First-principles data

[GGA-PBEsol] Ca2SrZn2, (100)-oriented slab, ~9 Å thick, indexed on the ordered crystal's axes, outermost Ca replaced by Mg: work function Φ = 3.08 eV
[r²SCAN+D3(BJ)] IrO2 [No. 136]: E_form = -0.95 eV per atom; vs measured: formation enthalpy = -243 kJ/mol (298 K, Barin thermochemical tables)
[GGA-PBEsol] Co2CuNi2 [No. 164]: bulk elastic modulus = 221 GPa
[HISS] NbVW2 [No. 216], Ti dopant on a vanadium site (Ti_V), sublattice concentration 1/8: density of states within about 0.4 eV of the Fermi energy = 0.746 states/eV per atom
[MS1] Pd2Sc3 [No. 127], (100)-oriented surface, d_slab = 10.9 Å: density of states within about 0.2 eV of the Fermi energy = 0.980 states/eV per atom
[GGA-PBEsol] Ba3Ca4PbTe8 [No. 139]: E_form = -1.47 eV per atom
[HISS+SOC] Cd4Po2SSe [No. 82]: volume per atom = 31.9 A^3/atom
[GGA-PBEsol] Ga3RhY2 [No. 194], (10-10)-oriented surface, d_slab = 4.7 Å: surface formation energy = 1.27 J m-2
[GGA-PBEsol] Ge4Ir5Sr2 [No. 69], neutral Sr vacancy (VSr), 33 atoms/cell: density of states within about 0.4 eV of the Fermi energy = 0.363 states/eV per atom
[LDA] S2Zr5 [No. 15] (remark: doubtful: it includes the strain energy of another functional's geometry): E_form = -1.09 eV per atom
[HSE06] AgIrScZr [No. 216], (110)-oriented surface, d_slab = 7.0 Å: computed bandgap energy = 0.00 eV
[optB88-vdW] AlN2W [No. 156], (11-20)-oriented surface, d_slab = 6.0 Å (remark: doubtful: the gap is so narrow that the bands may be crossed or inverted): computed bandgap energy = 0.11 eV
[r²SCAN] FeCN2 [P63/mmc] (remark: not the ground state): largest atomic spin magnetic moment = 3.573 μ_B
[MS2] MgSnYb [No. 189] (remark: doubtful: it includes the strain energy of another functional's geometry): E_form = -0.59 eV per atom
[r²SCAN] GeRh2, (100)-oriented slab, thickness ~11 Å, Co replacing the outermost Rh atoms: net spin moment = 0.25 μB per atom
[PBEsol+SOC] Ge2NbO8Y [No. 119], Fe dopant on a Ge site (FeGe) (site 1 of 2), sublattice concentration 1/6: largest atomic spin magnetic moment = 2.953 μ_B, maximum magnitude of the site-projected orbital moment = 0.011 μ_B
[GGA-PBEsol] Rb2CaThSe4 [P2/m], La substituting for Th, 1 in 4: a-axis length = 7.407 Å, b-axis lattice constant = 4.341 Å, unit-cell parameter c = 8.257 Å, average distance from the dopant site to its 6 nearest neighbors = 2.990 Å, volume change per atom = 0.436 %
[GGA-PBEsol] AsKO6Se [No. 149]: volume per atom = 13.7 A^3/atom
[MACE-MPA-0 (machine-learned potential)] Co4NiCu2 [R3m], (11-20) surface, 6.1 Å film: surface formation energy = 2.17 J m-2
[HSE12s] Rh3Ta, (0001)-oriented slab, thickness ~11 Å, Co replacing the outermost Rh atoms: computed bandgap energy = 0.00 eV
[LDA] SrMg2WN4 [Pmn21], neutral Mg vacancy, 32-atom cell: total spin moment per cell = 1.996 μ_B, largest atomic spin magnetic moment = 0.284 μ_B
[r²SCAN] Ge3Ni6Pt2Si5 [No. 6], neutral B at an interstitial site (B_i), 32 atoms/cell: largest host-atom relaxation distance = 0.288 Å
[GGA-PBEsol] La2NiO6Zn [No. 12], neutral La vacancy (VLa), 40 atoms/cell: computed energy of the lowest unoccupied state relative to the highest occupied state = 0.000 eV
[r²SCAN] Mg2GaIn3O8 [R3m]: E_form = -2.19 eV per atom
[GGA-PBEsol] Cd2Zn3S4Se [Imm2], (100) surface, 3.9 Å film: ionization energy = 5.86 eV
[r²SCAN] BaGeIrSn [No. 129], (100)-oriented surface, d_slab = 4.2 Å: work function Φ = 4.03 eV
[r²SCAN] ordered YGa1.5Al1.5 [No. 166], (10-11)-oriented surface, d_slab = 10.4 Å: mean nearest-neighbor separation = 2.801 Å, film thickness (nucleus to nucleus) = 9.104 Å, shortest nearest-neighbor distance = 2.704 Å
[r²SCAN] LiSr3TaO6 [R-3c], Mg substituting for Li, 1 in 4: total spin moment per cell = 0.921 μ_B, largest atomic spin magnetic moment = 0.083 μ_B
[AM05] Mg3PdAu5Zn3 [Imm2] (remark: doubtful: it includes the strain energy of another functional's geometry): E_form = -0.45 eV per atom
[HISS] Cu2MnS4Si [No. 121], (100)-oriented surface, d_slab = 13.2 Å: computed bandgap energy = 1.23 eV
[WC] Au3Ag [Cmmm], neutral Ag interstitial, 32-atom cell: density of states within about 0.4 eV of the Fermi energy = 0.258 states/eV per atom
[HSE06] Co4Ga3Ge [No. 123], (110)-oriented surface, d_slab = 6.0 Å: computed bandgap energy = 0.00 eV